Al1 Ga5 Sb6 (space group C222) was studied in r2SCAN meta-GGA, where its volume per atom equals 29 A^3/atom. Ag1 I2 Tl1 (space group I4/mcm) (at 3 GPa) was studied in r2SCAN meta-GGA, where its volume per atom equals 31 A^3/atom. Measurements on Ag1 I2 Tl1 (I4/mcm) at ambient pressure find a volume of 33.30 Å³/atom (diffraction). Within rVV10, HfSnS4 (space group C2/m) is found to have a volume per atom of 23 A^3/atom. Within MACE-MPA-0 (machine-learned potential), MgScIrGe (space group F-43m) is found to have a volume per atom of 16 A^3/atom. Cl6 Li1 Na2 Tl1 (space group Fm-3m) was studied in PET-OMat-S (machine-learned potential), where its volume per atom equals 27 A^3/atom. Within optB88-vdW, SrO2 (space group Immm) (at 5 GPa) is found to have a volume per atom of 15 A^3/atom. In experiments on SrO2 (I4/mmm) at ambient pressure, the volume is 13.76 Å³/atom (diffraction). Within DFT-LDA, Co1 Ni1 O2 (space group R-3m) (+3.6% biaxial strain in the (0001) plane) is found to have a volume per atom of 10 A^3/atom. dilithium disulfide (LiS) (space group P-6m2) was studied in PET-OMAD-S (machine-learned potential), where its volume per atom equals 16 A^3/atom. Within N12, H6 Mg2 Sr1 (space group P4/mmm) (at 8 GPa) is found to have a volume per atom of 11 A^3/atom. Within r2SCAN meta-GGA, Ru1 W3 (space group Immm) is found to have a volume per atom of 15 A^3/atom. stannite Cu2MnSnS4 (space group I-42m) was studied in r2SCAN meta-GGA, where its volume per atom equals 20 A^3/atom. Within r²SCAN-L, TiAl2 (space group Cmmm) is found to have a volume per atom of 16 A^3/atom. In the lab, it shows a volume of 16.09 Å³/atom (diffraction).